| formula | symmetry | method | result | experiment |
|---|---|---|---|---|
| Magnéli phase V4O7 (214) | - | r²SCAN+U+rVV10 | γ_surf 1.31 J/m² | - |
| Mn2BaO3 | Immm, #71 | DFT-PBEsol | average volume per atom 13.3 Å³ per atom | volume = 14.23 Å³/atom (diffraction) |
| CdBeS2 | Pna21 | DFT-HSE06 | calculated direct gap Eg^dir 3.64 eV | - |
| Ta2Bi2BaO9 | Cmc2_1, #36 | DFT-r2SCAN | calculated energy band gap 2.82 eV | - |